[r²SCAN] vanadium niobium aluminum nitride (V3NbAl2N2) (P3m1), +1.5% (11-20) biaxial strain: lattice parameter a = 2.910 Å, unit-cell edge length c = 13.68 Å, ρ = 5.489 g/cm3, mean nearest-neighbour distance = 2.217 Å, minimum first-shell coordination distance d_min of V = 2.002 Å, longest V–X distance (X = first-shell neighbor) = 2.033 Å
[r²SCAN] GaBi (I4/m), at 1 GPa: lattice parameter a = 11.27 Å, unit-cell edge length c = 3.224 Å, ρ = 9.041 g/cm3, mean nearest-neighbour distance = 2.890 Å, minimum first-shell coordination distance d_min of Bi = 2.983 Å, longest Bi–X distance (X = first-shell neighbor) = 3.862 Å
[r²SCAN] Hf2TaNiSi4 (Pmm2): lattice parameter a = 3.770 Å, lattice constant b = 6.808 Å, unit-cell edge length c = 4.822 Å, ρ = 9.510 g/cm3, mean nearest-neighbour distance = 2.477 Å
[r²SCAN+D3(BJ)] HfSnSe2Te2 (Pm), -3% biaxial strain in the (001) plane: lattice parameter a = 6.779 Å, lattice constant b = 3.714 Å, unit-cell edge length c = 13.49 Å, ρ = 6.945 g/cm3, mean nearest-neighbour distance = 2.736 Å, minimum first-shell coordination distance d_min of Se = 2.577 Å
[r²SCAN] GeMg4O5 (I4/mmm): lattice parameter a = 3.063 Å, unit-cell edge length c = 21.77 Å, ρ = 4.062 g/cm3, mean nearest-neighbour distance = 2.084 Å, minimum first-shell coordination distance d_min of Mg = 2.055 Å, longest Mg–X distance (X = first-shell neighbor) = 2.320 Å
[r²SCAN] MnP-type palladium monosilicide (Pnma): lattice parameter a = 5.575 Å, lattice constant b = 3.465 Å, unit-cell edge length c = 6.128 Å, ρ = 7.548 g/cm3, mean nearest-neighbour distance = 2.437 Å, minimum first-shell coordination distance d_min of Pd = 2.437 Å [measured: a = 5.617, b = 3.391, c = 6.153 Å (diffraction, on the paper's own axes), density 7.693 g/cm³ (MnP type, X-ray density)]
[r²SCAN] intermetallic Co6Sn5Al (Cmmm), +1.2% (010) biaxial strain: lattice parameter a = 4.405 Å, lattice constant b = 12.91 Å, unit-cell edge length c = 6.224 Å, ρ = 9.139 g/cm3, mean nearest-neighbour distance = 2.616 Å, minimum first-shell coordination distance d_min of Co = 2.591 Å
[r²SCAN] thallium copper oxide (TlCuO2) (P6_3/mmc), +3% (0001) biaxial strain: lattice parameter a = 3.581 Å, unit-cell edge length c = 11.47 Å, ρ = 7.818 g/cm3, mean nearest-neighbour distance = 1.937 Å, minimum first-shell coordination distance d_min of O = 1.808 Å, longest O–X distance (X = first-shell neighbor) = 1.808 Å
[r²SCAN] intermetallic V4CuAgGa2 (Pm): lattice parameter a = 4.159 Å, lattice constant b = 3.125 Å, unit-cell edge length c = 8.611 Å, ρ = 7.651 g/cm3, mean nearest-neighbour distance = 2.560 Å, lattice angle β of the conventional cell = 93.58 °
[HSE06] calcium titanium tin oxide (Ca2Ti2SnO8) (C2/m), +1.5% [001] uniaxial strain: lattice parameter a = 11.24 Å, lattice constant b = 6.049 Å, unit-cell edge length c = 5.309 Å, ρ = 4.178 g/cm3, mean nearest-neighbour distance = 2.012 Å, minimum first-shell coordination distance d_min of Ti = 1.884 Å
[r²SCAN+D3(BJ)] S (Pnnm), +3% biaxial strain in the (001) plane: lattice parameter a = 4.767 Å, lattice constant b = 9.383 Å, ρ = 1.986 g/cm3, mean nearest-neighbour distance = 2.051 Å, minimum first-shell coordination distance d_min of S = 2.050 Å, longest S–X distance (X = first-shell neighbor) = 2.054 Å [measured: S (Pnnm): a = 4.725, b = 9.104, c = 14.532 Å (diffraction, on the paper's own axes); unstrained S (S12 (orthorhombic), Pnnm): density 2.036 g/cm³]
[PBEsol] potassium lead hafnium selenide (K2PbHfSe4) (P2/m): lattice parameter a = 7.392 Å, lattice constant b = 4.062 Å, unit-cell edge length c = 7.800 Å, ρ = 5.768 g/cm3, mean nearest-neighbour distance = 2.868 Å, lattice angle β of the conventional cell = 106.6 °
[r²SCAN] intermetallic Hf4PtPd (P4/mmm), -0.75% (001) biaxial strain: lattice parameter a = 3.258 Å, unit-cell edge length c = 10.78 Å, ρ = 14.73 g/cm3, mean nearest-neighbour distance = 2.862 Å, minimum first-shell coordination distance d_min of Hf = 2.853 Å, longest Hf–X distance (X = first-shell neighbor) = 3.706 Å
[r²SCAN+D3(BJ)] zirconium niobium tin sulfide (ZrNbSn2S8) (Pm): lattice parameter a = 6.431 Å, lattice constant b = 3.600 Å, unit-cell edge length c = 11.71 Å, ρ = 4.152 g/cm3, mean nearest-neighbour distance = 2.507 Å, lattice angle β of the conventional cell = 90.38 °
[PBEsol] V3Se4 (P-1), +0.75% uniaxial strain along [001]: lattice parameter a = 3.318 Å, lattice constant b = 6.113 Å, unit-cell edge length c = 6.751 Å, ρ = 6.510 g/cm3, mean nearest-neighbour distance = 2.455 Å, minimum first-shell coordination distance d_min of V = 2.411 Å
[r²SCAN+D3(BJ)] Mo2ReS4Se2 (Cm), +1.5% biaxial strain in the (001) plane: lattice parameter a = 12.78 Å, lattice constant b = 3.287 Å, unit-cell edge length c = 9.677 Å, ρ = 6.370 g/cm3, mean nearest-neighbour distance = 2.413 Å, minimum first-shell coordination distance d_min of Se = 2.520 Å